- CsErCdTe3 in Cmcm, -0.75% [001] uniaxial strain: r²SCAN maximum local spin moment 2.842 μB
- CrTi2Te4 in C2/m, FM configuration: HSE06 maximum local spin moment 3.422 μB
- Zr2FeIn3 in P63/mmc, on the lattice of Zr2FeAl3: LDA (remark: doubtful) maximum local spin moment 0.001 μB
- manganese pyroarsenate (Mn2As2O7) in C2/m, FM ordering: LDA+U maximum local spin moment 4.648 μB
- RbLi2CrO4 in I-42m, antiferromagnetic order between adjacent (110) planes: HSE06 maximum local spin moment 0.975 μB
- Na2CoSe2 in Ibam, FM configuration: HSE06 maximum local spin moment 2.461 μB
- IrNO2F6 in Cmmm: r2SCAN+D3(BJ) maximum local spin moment 1.318 μB
- Ni2SiO4 in Fd-3m: r2SCAN+rVV10 maximum local spin moment 1.664 μB; vs measured: Ni2SiO4 (Pnma): ordered moment = 2.08 μB (for Ni, 2 K, neutron powder diffraction)
- CdCoRhO4 in Pnma: PBE+U maximum local spin moment 0.000 μB
- GdSH in P4/nmm, at p = 2 GPa: PBEsol maximum local spin moment 6.784 μB
- GdBi2O4Cl in P4/mmm: PBEsol maximum local spin moment 6.819 μB
- Li14Mn2O9 in P-3: r²SCAN maximum local spin moment 3.974 μB
- Fe3Sn2Ge in P6/mmm, spins 120° order: PBEsol maximum local spin moment 1.473 μB, total energy with respect to the ferromagnetically initialised state 192.7 meV per Fe atom
- CaCoS2O8 in C2/m: HSE06 maximum local spin moment 2.770 μB
- manganese hexafluorotitanate (MnTiF6) in P-1, (010) in-plane biaxial strain of -3%: HSE12s maximum local spin moment 4.450 μB
- GdCdAsO in P4/nmm, (001) in-plane biaxial strain of -2.4%: r2SCANh maximum local spin moment 6.782 μB